Computed values

AlAs8B7 (Pmm2) by HSE03 -> calculated smallest valence-to-conduction band gap at the same k-point 0.860 eV
ordered Ta1.5Nb0.5C (P2_1/m) by WC (remark: doubtful: it includes the strain energy of another functional's geometry) -> ΔE relative to the P2/m configuration -0.105 meV atom⁻¹
Mg2CdZnS4 (Cm) by DFT (PBEsol) (remark: without LO-TO splitting) -> highest Γ-point phonon frequency 359 cm⁻¹
rock-salt SSn (Fm-3m) by DFT (PBE) -> E_f -0.42 eV per atom [lab value: SSn (Pnma): formation enthalpy = -100 kJ/mol (298 K)]
CoIr (P-3m1) by DFT (PBEsol) -> cell volume per atom 12.6 Å³/atom
ordered ZnSe0.5Te0.5 (P3m1), (0001) biaxial strain, ε = +2% by DFT (PBEsol) -> lowest optical phonon frequency at Γ (imaginary shown as negative) 44.45 cm⁻¹
Mg2N5P3Si4Zn2 (P1), uniaxially strained by +2% along [100], zero transverse strain by DFT (PBE) (remark: doubtful) -> hole eff. mass (directional harmonic avg.) 2.412 mₑ
CuAu-ordered In0.5Ga0.5Sb by DFT-LDA -> bulk modulus K 51 GPa
CuAu-ordered Al0.5In0.5As (P-4m2) by PET-OMAD-S (machine-learned potential) -> cell volume per atom 25.4 Å³/atom
L12 NbRh3 by PET-OMat-S (machine-learned potential) -> polycrystalline longitudinal sound velocity 6.117 km/s, transverse wave speed c_T in a polycrystalline solid 3.476 km/s, θ_D from the mean sound velocity 468.4 K
Fe4Si7V4 (I4/mmm) by DFT (PBE) -> net magnetization 0.00 μ_B/atom
Cd3Sn2MgO6 (P4mm) by DFT-LDA -> near-Fermi-level density of states (DOS, window half-width ≈ 0.4 eV) 0.071 states/eV per atom
TaW4 (C2/m) by PET-OMat-S (machine-learned potential) -> bulk modulus K 273 GPa
hcp Ta (P6_3/mmc) by EAM (force field) -> relative energy vs. the P42/mnm polymorph 100.7 meV atom⁻¹
Ga2PAs (R3m), on the lattice of In2PAs by HSEsol -> calculated energy gap 0.00 eV [lab value: unstrained GaP0.5As0.5 (alloy, F-43m): band gap = 2.05 eV]
IrPtSi4 (P4/mmm), +4.5% shear strain between [100] and [001] by PET-OMat-S (machine-learned potential) -> energy difference ΔE with respect to the unstrained lattice 1.933 meV atom⁻¹, shearing stress 0.910 GPa
Bi2O6PbZr (I-42m) by DFT (PBEsol) -> cell volume per atom 15.7 Å³/atom
In3GaTe4 (P3m1), -2% biaxial strain in the (0001) plane by PBE+D3(BJ) (remark: doubtful) -> m_e* 0.31 mₑ
TaP (P-6m2) by r2SCAN meta-GGA -> bulk modulus K 211 GPa [lab value: TaP (I41md): bulk modulus = 225 GPa (synchrotron XRD in a diamond anvil cell)]
ordered Mg0.25Hg0.25Zn0.5Te (P-4m2) by r2SCAN meta-GGA -> calculated smallest valence-to-conduction band gap at the same k-point 1.210 eV
Li5PH2 (P4/mmm) by HSE06@PBE -> calculated energy gap 1.28 eV
W2Mo2Ge3Si5 (Pm) by MACE-MPA-0 (machine-learned potential) -> lowest optical phonon frequency at Γ (imaginary shown as negative) 123.8 cm⁻¹
MoRu (P-6m2) by DFT (PBEsol) -> unit-cell parameter a 2.738 Å, cell length c 4.400 Å, crystal density 11.45 g/cm³, average nearest-neighbor distance 2.709 Å
InN3ScY (P-3m1), P-3m1-type order, 0% pairs of dissimilar atoms by PET-OMAD-S (machine-learned potential) -> ΔE relative to the P3m1 configuration 1.236 meV atom⁻¹
ordered AlSeCl0.5Br0.5 (Pmm2) by PBE+D3 -> hole eff. mass (directional harmonic avg.) 0.460 mₑ
NY (Fm-3m), at the lattice parameters of LuN by DFT (PBEsol) -> near-Fermi-level density of states (DOS, window half-width ≈ 0.2 eV) 0.033 states/eV per atom
fcc Co by DFT (PBE) -> cell volume per atom 10.9 Å³/atom [lab value: volume = 11.13 Å³/atom (291 K, diffraction)]
CaEuO6Ti2 (I-42m) by DFT-LDA -> near-Fermi-level density of states (DOS, window half-width ≈ 0.2 eV) 0.524 states/eV per atom, degree of spin polarisation around E_F 65.61 %, maximum site-projected spin moment 6.414 μ_B
C6Si5Sn (P3m1) by SevenNet-l3i5 (machine-learned potential) -> cell volume per atom 11.4 Å³/atom
ZrTi3O8 (P-4m2), -3.6% biaxial strain in the (110) plane, other dimensions held by GFN1-xTB (tight binding) -> m_e* 1.04 mₑ
NiS2SbTe2 (P-6m2) by DFT (PBEsol) -> E_f 0.01 eV per atom
O6PbSnTi2 (P4/mmm) by DFT (PBE) (remark: doubtful) -> m_e* 0.65 mₑ